compound	symmetry	case	functional	remark	result	experiment
MnFe2Co	P2/m, monoclinic	(001)-plane biaxial strain: +2%	PBE	-	net moment 2.09 μB per atom	-
Mg2AsBr	R3m, rhombohedral	-	vdW-DF	-	bulk modulus 27 GPa	-
VHfS2Se2	-	sheet, uniaxial Δa/a0 = +1%, with a the shortest lattice vector	PBEsol	-	net moment 0.18 μB per atom	-
GdAg3Ga6Al	R-3c	-	PBE+U	-	energy of formation -0.18 eV per atom	-
Mn3Ge	Pm-3m	on the lattice of Ni3Ge	RPBE	-	density of states within about 0.2 eV of the Fermi level 1.083 states/eV per atom; spin polarisation near the Fermi level 58.59 %; largest spin moment on one atom 1.694 μB	unstrained Mn3Ge (hexagonal, P63/mmc): ordered moment 2 μB (for Mn, neutron diffraction)
ZrMn6Al3As3	P-6m2	-	SCAN	doubtful: it includes the strain energy of another functional's geometry	energy of formation -0.40 eV per atom	-
HfSi3C4	P3m1, trigonal	-	r2SCAN	-	hole mass (harmonic mean over directions) 0.673 m_e	-
rubidium cadmium bromide	Pm-3m, cubic	-	PBEsol	-	bulk modulus 29 GPa	-
CoAgCu2	Pmm2, orthorhombic	uniaxial strain ∥ [001]: -1.6%	PBEsol	doubtful	mean transverse strain 0.538 %	-
gallium selenide	-	sheet, lattice parameters set to GaTe values	PBE	-	mean distance to the nearest neighbour 2.545 Å; height between the outermost atoms 4.561 Å; mean distance from the Se site to its 3 nearest neighbours 2.595 Å	-
InGaSSe	P-6m2	-	r²SCAN0	-	calculated smallest direct gap 2.439 eV	-
magnesium metagermanate	Cm, monoclinic	+4.5% shear deformation between [010] and [100]	PBE	doubtful: the gap is so narrow that the bands may be crossed or inverted	calculated band gap 0.10 eV	unstrained MgGeO3 (Pbca): optical gap 5.68 eV (polycrystal, 295 K, diffuse reflectance)